{"compound": "CeNI", "space_group": "P4/nmm", "method": "r²SCAN+D3(BJ)", "density [g/cm³]": 6.337, "mean distance to the nearest neighbour [Å]": 2.665, "lattice constant a [Å]": 3.997, "lattice constant c [Å]": 9.220, "mean distance from the Ce site to its 4 nearest neighbours [Å]": 2.285}
{"compound": "CuAu-type copper indium sulfide", "measured": "a = 3.932, c = 5.498 Å (single crystal, single-crystal X-ray diffraction); CuInS2 (chalcopyrite, I-42d): density 4.75 g/cm³", "method": "r2SCAN", "density [g/cm³]": 4.744, "mean distance to the nearest neighbour [Å]": 2.357, "lattice constant a [Å]": 3.933, "lattice constant c [Å]": 5.488, "mean distance from the S site to its 4 nearest neighbours [Å]": 2.401}
{"compound": "PbZnSr2Te4", "space_group": "P2/m", "method": "r2SCAN", "density [g/cm³]": 5.902, "mean distance to the nearest neighbour [Å]": 3.141, "lattice constant a [Å]": 7.952, "lattice constant b [Å]": 4.519, "lattice constant c [Å]": 7.964, "β of the conventional cell [°]": 109.6}
{"compound": "AuCaAs", "space_group": "P63mc", "method": "PBEsol", "density [g/cm³]": 7.981, "mean distance to the nearest neighbour [Å]": 2.733, "lattice constant a [Å]": 4.385, "lattice constant c [Å]": 7.797, "mean distance from the As site to its 10 nearest neighbours [Å]": 3.047}